Crystal; Space group; Case; Theory; Remark; Result; observed
monoclinic TiPtS₂Se₂; Pm; -; SevenNet-l3i5+D3(BJ) (machine-learned potential); -; V/N 19.3 Å³ per atom; -
trigonal BiTe; P3̄m1; biaxially strained by -0.5% in the (0001) plane; PET-OMat-S+D3(BJ) (machine-learned potential); -; "E_strain 0.264 meV/atom; mean in-plane stress σ∥ (positive = tensile) -0.248 GPa"; -
MoCoNiSi6; I4mm; at 6 GPa; SevenNet-0 (machine-learned potential); -; V/N 13.5 Å³ per atom; -
monoclinic HfZr₃O₈; C2/m; -; r²SCAN; -; enthalpy of formation -3.78 eV/atom; -
tetragonal AgDyO₂; I4₁/amd; -; r²SCAN; -; total magnetic moment per atom 1.25 μB per atom; -
Ga2SeS; P-6m2; -; GW (G0W0 from PBE); -; theoretical band gap 1.96 eV; -
monoclinic Pt₇NiGeSi₇; Pm; -; GGA-PBE; -; enthalpy of formation -0.62 eV/atom; -
cubic Li₃AuO; Pm3̄m; -; PW91; -; "Hill-averaged shear modulus GH 32.75 GPa; Young's modulus E in the Hill approximation 81.33 GPa; stiffness matrix element C11 83.10 GPa; stiffness matrix element C12 37.10 GPa; stiffness matrix element C44 41.51 GPa"; -
rhombohedral Mn₂Fe₄HgGe; R3̄m; -; LDA; "not the ground state; doubtful"; V/N 11.5 Å³ per atom; -
trigonal KPrH₂; P3̄m1; external pressure of 1.5 GPa; rev-vdW-DF2+U; -; V/N 17.9 Å³ per atom; -
trigonal LuCoTeSe; P3m1; -; PET-OMat-S (machine-learned potential); doubtful: it relaxed to a cell whose proportions differ from the given one's by over 8%; V/N 23.1 Å³ per atom; -
SiO2; P6422; +1.5% uniaxial strain along [1-100]; LDA; -; V/N 13.5 Å³ per atom; unstrained SiO2 (P6222): volume = 13.23 Å³/atom (diffraction)
tetragonal LiBO₂; I4̄2d; -1% [001] uniaxial strain; HSE06@PBE; -; theoretical band gap 9.24 eV; unstrained LiBO2 (P21/c): optical gap = 7.56 eV (vacuum-UV transmission cutoff)
tetragonal Li₅Cl₄Br; I4/mmm; -; r2SCAN+rVV10; -; orientationally averaged effective hole mass (harmonic average) 1.002 m0; -
PbSrHf2O6; Amm2; -; HSE06@PBE; -; theoretical Eg^dir 5.009 eV; -
Ga4Al2N5P; P3m1; +1.2% biaxial strain in the (0001) plane; GGA-PBE; -; (0001) out-of-plane strain -0.613 %; -
hexagonal ZrN; P6₃/mmc; biaxially strained by -1.6% in the (0001) plane; WC; doubtful; mean carrier speed at the Fermi energy 4.860 10⁵ m/s; -
tetragonal TiNiSi₂; P4/mmm; biaxially strained by +3% in the (001) plane; GGA-PBEsol; -; "average DOS within approximately ±0.2 eV of the Fermi level 0.464 states/eV per atom; E_strain 16.95 meV/atom; mean in-plane stress σ∥ (positive = tensile) 7.420 GPa"; -
cubic Be₄TeO₇; F4̄3m; -1.5% biaxial (111) strain at constant perpendicular cell length; GGA-PBEsol; -; theoretical band gap 1.63 eV; -
FeNiCl4; C2/m; -; rev-vdW-DF2; -; "minimum distance from Cl to its nearest neighbors 2.401 Å; distance from chlorine to the furthest atom in its first coordination sphere 2.446 Å"; -
tetragonal Ba₂SrTi₃O₉; P4mm; -; GGA-PBEsol; -; theoretical band gap 1.83 eV; -
orthorhombic GeS; Pnma; -; HSE06@PBE; -; theoretical band gap 1.94 eV; band gap = 1.59 eV (single crystal, room-temperature absorption)
tetragonal Sr₃MgFe₂O₆; P4/mmm; -; LDA; -; enthalpy of formation -2.42 eV/atom; -
orthorhombic Pb₃HfSn₂O₉; Cmmm; -; GGA-PBE; -; enthalpy of formation -1.76 eV/atom; -